Calculated properties

compound  symmetry  case  experiment  method  remark  result
Sn3Si5  P-43m  -  -  PET-MAD-S 1.6 (machine-learned potential)  -  bulk modulus K 65 GPa
LaTiO3  I4/mcm  -  -  DFT (PBE)  -  near-Fermi-level density of states (DOS, window half-width ≈ 0.4 eV) 0.478 states/eV per atom
(0001) h-MgO surface  P63/mmc  d_slab = 8.5 Å  bulk MgO (Fm-3m): band gap = 7.8 eV (direct)  HSE06 hybrid DFT  -  calculated minimum direct band gap 4.905 eV
(11-20) CdZnTe2 surface  P3m1  d_slab = 13.3 Å  -  DFT-LDA  -  electron affinity 3.99 eV
PtAgCu3  R3m  neutral Pt vacancy defect, 35-atom cell, μi = μi(pure element)  -  r2SCAN+SOC  doubtful: it includes the strain energy of another functional's geometry  formation energy 1.84 eV
Y3In2Al2GaN8  Cm  -  -  DFT (PBE)  doubtful: it includes the strain energy of another functional's geometry  enthalpy of mixing ΔH_mix from the Cm end members Y3In2Al3N8 and Y3In2Ga3N8 3.940 meV/atom
In4P2AsSb  Cm  -  -  DFT (PBE)  -  cell volume per atom 29.5 Å^3/atom
WSiC2  P3m1  neutral Cu in an interstitial position, 36-atom cell, μi = μi(pure element)  -  DFT (PBEsol)  -  formation energy 3.61 eV
zinc-blende GaAs  F-43m  (110) surface, 14.1 Å film  -  DFT (PBEsol)  -  mean nearest-neighbour distance 2.452 Å; slab thickness d between the centres of the outermost atoms 12.56 Å; shortest interatomic distance 2.433 Å
cubic CdF2  -  -  volume = 13.03 Å³/atom (diffraction)  DFT (PBEsol)  -  cell volume per atom 13.1 Å^3/atom
TaW2Ge2Si4  Cm  -  -  r2SCAN meta-GGA  doubtful: it includes the strain energy of another functional's geometry  E_form -0.18 eV/atom
anhydrite (CaSO4)  Cmcm  (001) surface, 3.5 Å film  -  HSE06 hybrid DFT  -  calculated band gap 6.43 eV